Computed values

[MS-B86bl] Y6AsN2S2 (No. 12): density of states within about 0.4 eV of the Fermi level = 0.366 states/eV per atom
[BLYP] VW4CN4 (P3m1): density of states within about 0.4 eV of the Fermi level = 0.413 states/eV per atom
[LDA] UIr2Si2 (No. 139): density of states within about 0.4 eV of the Fermi level = 1.492 states/eV per atom, largest spin moment on one atom = 1.505 μB [expt.: UIr2Si2 (P4/nmm): ordered moment 0.1 μB (for U, neutron diffraction)]
[r2SCAN] RbVSe2 (No. 70), neutral vacant vanadium site (site 1 of 2), 32-atom supercell (remark: doubtful): density of states within about 0.4 eV of the Fermi level = 0.344 states/eV per atom, spin polarisation near the Fermi level = 26.05 %, net spin moment of the cell = 6.183 μB, largest spin moment on one atom = 1.816 μB